First-principles data

| formula | symmetry | case | functional | remark | calculated minimum direct energy gap [eV] | lab value |
|---|---|---|---|---|---|---|
| rhombohedral arsenic(III) chloride | R-3 | at p = 4 GPa | GW (G0W0@PBE) | - | 5.316 | - |
| tetragonal Ta4Os2NiPdSn4 | I-4 | - | r2SCAN+rVV10 | - | 0.999 | - |
| C4H5AsO4S | P-1 | - | HSE06+D3(BJ) | - | 3.930 | - |
| trigonal TiSn3SSe7 | P3m1 | - | HSE06+D3(BJ) | - | 0.960 | - |
| tetragonal Sr3In2O5Se | P4/mmm | - | HSE06 | - | 2.007 | - |
| trigonal ordered In0.5Ga0.5P | P3m1 | (0001) plane strained biaxially by -4.5% | WC | - | 0.545 | unstrained In0.5Ga0.5P (alloy, F-43m): band gap = 1.9 eV (295 K) |
| tetragonal Al5N2P2As | I-4m2 | - | HSE06 | doubtful | 0.614 | - |
| Ga7As6Sb | R3m | on the lattice of Ga7P6Sb | r²SCAN | - | 0.573 | - |